Computed values

Crystal & Space group & Method & Formation energy from the elements [eV atom⁻¹] & measured \\
\hline
BP & Fm-3m & WC & 0.57 & BP (cubic, F-43m): formation enthalpy = -115.5 kJ/mol (298 K) \\
antiperovskite Ti3AlC & - & PET-MAD-S 1.6 (machine-learned potential) & -0.70 & - \\
NbWCo6 & P-6m2 & GGA-PBEsol & -0.19 & - \\
BaSi2 (barium disilicide) & R-3m & GGA-PBEsol & -0.28 & BaSi2 (Pnma): formation enthalpy = -140 kJ/mol (powder, Knudsen effusion vapour pressures) \\
half-Heusler LuPtSb & - & LAK & -1.28 & - \\
HfTiC & R3m & rev-vdW-DF2 & -0.69 & - \\
ZnMg2N2 & P-3m1 & PET-OMat-S (machine-learned potential) & -0.31 & - \\
MoSi2C3 & P3m1 & GGA-PBEsol & 0.11 & - \\